At the MACE-MPA-0 (machine-learned potential) level, Zr2SnGeO8 in Cmm2, No. 35 shows a bulk modulus B of 182 GPa.

At the DFT-PBE level, TaAsO5 in Pnma, No. 62 (+2.4% shear deformation between [100] and [001]) shows a calculated smallest valence-to-conduction band gap at the same k-point of 3.056 eV.

At the DFT-PBE level, InGaN2 in P3m1 (+1% biaxial strain in the (0001) plane) shows a softest optical mode frequency at q = 0 (negative if unstable) of 107.6 cm-1.

At the RPBE level, SnGeSi2O8 in Pmmm, No. 47 shows an electron effective mass m* of 0.26 m0.

At the DFT-PBE level, ordered In0.5Al0.5N in P3m1, No. 156 (remark: doubtful) shows a mean electronic dielectric constant ε_∞ of 6.378 and a directionally averaged long-wavelength refractive index of 2.525.

At the DFT (LDA) level, Li5PS4Cl2 in Amm2 (+1.5% uniaxial strain along [010]) shows a cell volume per atom of 17.4 Å^3/atom.

At the PBE+U level, manganese dioxide in P4_2nm, No. 102 shows a hole effective mass m_h* harmonically averaged over directions of 1.652 m0 and a largest atomic spin magnetic moment of 2.807 Bohr magnetons. Experimentally, MnO2 (rutile, P42/mnm) has an ordered moment of 2.34 μB (for Mn, neutron scattering).

According to DFT (LDA), potassium bifluoride in I4/mcm, No. 140 (+1.5% axial strain in the [100] direction) has a softest optical mode frequency at q = 0 (negative if unstable) of 101.5 cm-1, a mean electronic dielectric constant ε_∞ of 2.023 and a directionally averaged long-wavelength refractive index of 1.423. Experimentally, unstrained KHF2 (I4/mcm) has a refractive index of 1.327 (at 589 nm, least principal value).

According to HSE06@PBE, InAlO3 in C2/m, No. 12 (at 6 GPa) has a calculated smallest valence-to-conduction band gap at the same k-point of 4.415 eV.

At the DFT-PBE level, Al2NP in R3m, No. 160 shows a softest optical mode frequency at q = 0 (negative if unstable) of 151.8 cm-1.

At the rSCAN level, rock-salt lanthanum antimonide in Fm-3m, No. 225 (+2% biaxial (001) strain at constant perpendicular cell length) shows a calculated band gap of 0.00 eV. Measurements on unstrained LaSb (NaCl type, Fm-3m) find a band gap of 0 eV (a metal, no gap).

According to MACE-MPA-0 (machine-learned potential), fcc cobalt has a bulk modulus B of 206 GPa. Measurements on it find a bulk modulus of 187 GPa (fcc).

According to WC, Nb5CN4 in R-3m, No. 166 (at 3 GPa) has a density of states within about 0.2 eV of the Fermi energy of 0.417 states/eV per atom.

At the GFN1-xTB (tight binding) level, InGaAlAs3 in P3m1, No. 156 shows a cell volume per atom of 23.8 Å^3/atom.

According to revTPSS, Ru4Ge3C in R3 (+1.5% uniaxial strain along [0001]) has a strain energy of 2.589 meV per atom and a uniaxial normal stress (compression negative) of 4.129 GPa.

According to rev-vdW-DF2, ordered GeS0.25Se0.75 in Pm, No. 6 (remark: doubtful) has an a-axis lattice constant of 4.410 Å and a b of 3.812 Å.

At the DFT-PBE level, Ta2MoSe8 in Cmmm, No. 65 shows a cell volume per atom of 29.9 Å^3/atom.

According to PBE+D3(BJ), TlRbSn2I6 in P4/mmm has a formation enthalpy of -0.97 eV atom⁻¹.

At the DFT (r2SCAN) level, InNaO in P4/mmm (+0.5% biaxial strain in the (001) plane) shows a density of states within about 0.2 eV of the Fermi energy of 0.198 states/eV per atom.

At the DFT (r2SCAN) level, KScHf2O6 in Amm2, No. 38 shows a cell volume per atom of 13.6 Å^3/atom.

According to GW (G₀W₀@PBE), ordered Sr0.25Ca0.75F2 in Pm-3m, No. 221 (+3% axial strain in the [111] direction) has a calculated smallest valence-to-conduction band gap at the same k-point of 10.41 eV.

At the RPBE level, 2H-gallium antimonide (Cmc2₁ starting structure) shows a cell volume per atom of 31.6 Å^3/atom.

According to DFT-PBEsol, wurtzite AlSb in P63mc (+0.75% biaxial strain in the (0001) plane) (remark: doubtful) has a static dielectric constant ε_0 of 13.2. Measurements on unstrained AlSb (zincblende, F-43m) find a static permittivity of 11.

At the DFT-PBEsol level, alpha-germanium telluride in R3m, No. 160 (+0.8% (11-20) biaxial strain) (remark: without LO-TO splitting) shows an ω_max(Γ) of 128 cm-1. Measurements on unstrained GeTe (rhombohedral, R3m) find a highest zone-centre phonon of 122 cm⁻¹ (A1 mode, Raman).